- C30H18 (C2/c, no. 15), at 4 gigapascals: HSE06+D3 theoretical band gap 1.50 eV
- monoclinic arsenic(III) telluride, +3% uniaxial strain parallel to [001]: HSE06+D3(BJ) theoretical band gap 0.76 eV [observed: unstrained As2Te3 (monoclinic, C2/m): band gap = 1.0 eV (0 K)]
- HfOI2 (R3m, no. 160), at 0.5 gigapascals: rev-vdW-DF2 volume 23.7 Å³/atom
- PtRhNiAl3 (P4mm, no. 99): r2SCAN+SOC D(E) averaged from about 0.4 eV below to about 0.4 eV above EF 0.380 states/eV per atom, ΔE vs. I4/mmm order 9.926 meV atom⁻¹
- Ba2BiTaO6 (R-3, no. 148), at 12 gigapascals: HSE06@PBE theoretical band gap 3.36 eV [observed: Ba2BiTaO6 (R-3): band gap = 3.2 eV (film, 40 nm, optical absorption)]
- SrPdGe3 (I4mm, no. 107): DFT (PBEsol) volume 20.2 Å³/atom
- Ga2PSb (P3m1): hybrid DFT (HSE06) theoretical band gap 0.00 eV
- cadmium aluminum oxide (CdAl2O4) (Imma, no. 74): DFT (r2SCAN) orientationally averaged effective hole mass (harmonic average) 1.140 m₀, G_Hill 91.33 GPa, Young's modulus (Voigt–Reuss–Hill average) 237.5 GPa, Poisson's ratio νH in the Hill approximation 0.300, polycrystalline P-wave velocity 7.858 km s⁻¹
- zinc-blende vanadium(II) sulfide: SevenNet-0 (machine-learned potential) enthalpy of formation -0.53 eV per atom [observed: VS (B8, P63/mmc): formation enthalpy = -188 kJ/mol, or -0.974 eV/atom (298 K)]
- PtAuIn3 (P2/m, no. 10): mBEEF (remark: doubtful: it includes the strain energy of another functional's geometry) enthalpy of formation -0.40 eV per atom
- Sn4TeS7 (P3m1), +3% biaxial strain in the (0001) plane: rVV10 (remark: without LO-TO splitting) highest optical phonon frequency at Γ 275 cm-1
- SrMg2Ir4Si4 (I-42m, no. 121), -3% uniaxial strain parallel to [100]: DFT (PBEsol) D(E) averaged from about 0.4 eV below to about 0.4 eV above EF 0.384 states/eV per atom, energy relative to the unstrained structure 8.930 meV atom⁻¹, longitudinal stress in uniaxial tension (+) or compression (−) -5.387 GPa
- InAlSbAs (Pmm2): DFT (PBEsol) CBM effective mass 0.04 m₀
- SrMg2Sb2O8 (R-3): DFT (r2SCAN) orientationally averaged effective hole mass (harmonic average) 2.639 m₀
- Ag3PSe4 (Pmn2_1, no. 31), biaxially strained by +1.5% in the (001) plane: DFT (PBEsol) (remark: doubtful: the gap is so narrow that the bands may be inverted) CBM effective mass 0.13 m₀
- Ba2Cu4Sn3Bi (P-4m2, no. 115), biaxially strained by +2% in the (100) plane: DFT (r2SCAN) volume 24.6 Å³/atom
- Mg3HgZn4Se8 (P3m1, no. 156): DFT (PBEsol) theoretical band gap 0.53 eV
- Sc8Ge4O (R-3m, no. 166), at 5 gigapascals: DFT (PBEsol) cell length a 6.410 Å, unit cell dimension c 19.77 Å, crystal density 4.717 g/cc, average nearest-neighbor distance 2.449 Å, mean bond length between the O site and its 6 nearest neighbours 2.195 Å
- Ba2SnIn (Cm), -3% uniaxial strain along [100]: DFT (r2SCAN) longest In–neighbour distance in the first coordination sphere 2.938 Å, mean transverse normal strain 0.837 %
- HfRu4Ge3 (Pmmm, no. 47): PET-MAD-S 1.6 (machine-learned potential) enthalpy of formation -0.39 eV per atom
- K2Sb2SSe3 (P1, no. 1): HSE12s theoretical band gap 1.93 eV
- RhIn (C2/m, no. 12): RPA@r2SCAN enthalpy of formation -0.38 eV per atom
- Mg4Zn3CdSe8 (C2, no. 5): DFT (r2SCAN) CBM effective mass 0.18 m₀
- AuAlSiO4 (I-4): DFT-LDA (remark: without LO-TO splitting) highest optical phonon frequency at Γ 969 cm-1
- Au2GaAsSe4 (I-4, no. 82): AM05 volume 25.7 Å³/atom
- Pt2S2SeTe (P2_1/m, no. 11): DFT (PBEsol) D(E) averaged from about 0.4 eV below to about 0.4 eV above EF 0.285 states/eV per atom
- Ba4TeSI2 (P-1): vdW-DF3-opt2 (remark: doubtful: it includes the strain energy of another functional's geometry) ΔE vs. P2/m order 19.56 meV atom⁻¹
- IrCu11 (P-62m), -1.5% biaxial strain in the (11-20) plane: DFT-LDA D(E) averaged from about 0.4 eV below to about 0.4 eV above EF 0.415 states/eV per atom
- NaAuSe (P63/mmc), on the lattice of NaAuTe: DFT-LDA theoretical band gap 0.00 eV
- Th3P4-type U3Sb4: DFT (r2SCAN) magnetic moment 0.92 μB/atom [observed: saturation moment per atom = 0.686 μB (Th3P4 type)]
- In4SbAs3Ge4S4 (R3m, no. 160): DFT (r2SCAN) theoretical band gap 0.00 eV
- C4H4N8 (P21/c), at 2 GPa: HISS theoretical minimum vertical band gap 3.751 eV